DFT results

Task: estimate the PBEsol result for TiSiC2 (P63mc, #186).
Answer: volume 11.6 Å³/atom

Q: What does PET-MAD-S 1.6 (machine-learned potential) give for WSe3 (tungsten triselenide) (P6/mmm, #191)?
A: The volume is 31.2 Å³/atom.

Task: estimate the AM05 result for NbHf2C2N (P3m1, #156).
Answer: volume 11.6 Å³/atom

Task: estimate the r2SCAN result for AlYBi2O6 (P4/mmm, #123).
Answer: volume 13.3 Å³/atom

Task: estimate the PBE result for Al6Re (Cmcm, #63).
Answer: volume 16.4 Å³/atom

Q: What does PET-OMat-S (machine-learned potential) give for rutile molybdenum dioxide (P42/mnm, #136)?
A: The volume is 12.0 Å³/atom.
In experiments on it, the volume is 11.02 Å³/atom (diffraction).

Task: estimate the PBE result for GeSi2 (Imm2, #44).
Answer: volume 21.4 Å³/atom

Task: estimate the PBEsol result for NbInO2S2 (P21, #4) (+0.8% biaxial strain in the (001) plane).
Answer: volume 15.9 Å³/atom

Task: estimate the SevenNet-l3i5 (machine-learned potential) result for Sn3Ge2 (P4/mbm, #127) (+0.5% uniaxial strain along [110]).
Answer: volume 24.6 Å³/atom

Q: What does BLYP give for ZnPtY2 (P4/mmm, #123)?
A: The volume is 22.7 Å³/atom.

Q: What does PBE give for FeMoB8 (C2/m, #12) (-2.25% uniaxial strain along [010])?
A: The volume is 7.8 Å³/atom.

Q: What does r2SCAN give for Cs2PtI6 (Fm-3m) (-1.2% biaxial strain in the (001) plane)?
A: The volume is 42.5 Å³/atom.
When unstrained Cs2PtI6 (Fm-3m) is measured, the volume is 38.59 Å³/atom (diffraction).

Q: What does PBE+U give for sellaite (magnesium fluoride)?
A: The volume is 11.3 Å³/atom.
In the lab, MgF2 (P42/mnm) shows a volume of 10.73 Å³/atom (diffraction).

Q: What does LDA give for AlIn2YN4 (P2/m, #10)?
A: The volume is 11.8 Å³/atom.

Task: estimate the PBEsol result for TaLi2SbO6 (R3, #146) (+1.2% biaxial strain in the (11-20) plane).
Answer: volume 10.6 Å³/atom

Q: What does LDA give for Sn8AuNi (C222, #21) (-2% biaxial strain in the (001) plane)?
A: The volume is 22.2 Å³/atom.

Task: estimate the PBEsol result for VHgPb3P4 (P-43m, #215) (at 4 GPa).
Answer: volume 25.0 Å³/atom

Task: estimate the PBE+D4 result for CuSbOSe (R3m, #160) (at 2 GPa).
Answer: volume 18.4 Å³/atom

Task: estimate the SevenNet-0+D3(BJ) (machine-learned potential) result for TaYLa2O7 (Cmmm, #65).
Answer: volume 14.7 Å³/atom

Q: What does vdW-DF-cx give for PtSnS4 (P2/m, #10) (at 1 GPa)?
A: The volume is 19.6 Å³/atom.

Q: What does PET-MAD-S 1.6 (machine-learned potential) give for ZnPb2Te3 (I4/mmm, #139) (at 0.5 GPa)?
A: The volume is 31.4 Å³/atom.

Task: estimate the PET-OMat-S (machine-learned potential) result for KLaZrTiO6 (P2/m) (at 6 GPa).
Answer: volume 12.8 Å³/atom

Task: estimate the GFN1-xTB (tight binding) result for SnSi3Ge4 (Amm2) (+2.4% biaxial strain in the (010) plane).
Answer: volume 24.9 Å³/atom

Task: estimate the PBE+U result for EuCo4Al (P6/mmm).
Answer: volume 14.9 Å³/atom